With PBEsol, we obtain for BVSi2 [R3m] a DOS near EF (about ±0.2 eV) of 0.448 states/eV per atom and a mean Fermi velocity ⟨vF⟩ of 4.665 10⁵ m/s.
With PBE, we obtain for Na2FeO4 [Cmcm] (moments aligned ferromagnetically) a magnetization M of 0.29 μB per atom.
With HSE06@PBE, we obtain for Na2RbS3 [Amm2] a calculated bandgap energy of 2.22 eV.
Calculations on hexagonal Y2O2S with r2SCAN yield a calculated bandgap energy of 3.46 eV. In the lab, it shows a band gap of 4.6 eV.
With mBJ, we obtain for LiCuS2 [Pnnm] (with the lattice vectors of LiAgS2) a calculated bandgap energy of 0.68 eV.
With r2SCAN, we obtain for L12 FeNi3 [Pm-3m] (+1.5% [001] uniaxial strain, lateral dimensions fixed) (remark: doubtful) a mean Fermi velocity ⟨vF⟩ of 3.842 10⁵ m/s.
With PBE, we obtain for LiBiF4 [R-3m] an E_form of -2.45 eV per atom.
With MACE-MPA-0 (machine-learned potential), we obtain for GaBi [R-3m] an E_form of 0.13 eV per atom.
With r2SCAN+D4, we obtain for Cs2Tl2Br3Cl3 [Fmm2] (+1.6% [010] uniaxial strain, lateral dimensions fixed) (remark: doubtful) a harmonic mean of the directional hole effective masses of 0.573 m_0.
With optB88-vdW, we obtain for WMoAgAl5 [P4/mmm] ((100) biaxial strain, ε = +2.4%) a DOS near EF (about ±0.2 eV) of 0.224 states/eV per atom, an energy relative to the unstrained structure of 10.83 meV/atom and a mean in-plane normal stress in the tension-positive convention of 4.391 GPa.
With PBE, we obtain for FePtPdNi [Pmmm] a mean Fermi velocity ⟨vF⟩ of 3.328 10⁵ m/s, a spin polarisation in the vicinity of the Fermi level of -55.84 % and a maximum site-projected spin moment of 3.260 Bohr magnetons.
Calculations on LuAl2GaO6 [R3] with r2SCAN yield a harmonic mean of the directional hole effective masses of 3.184 m_0.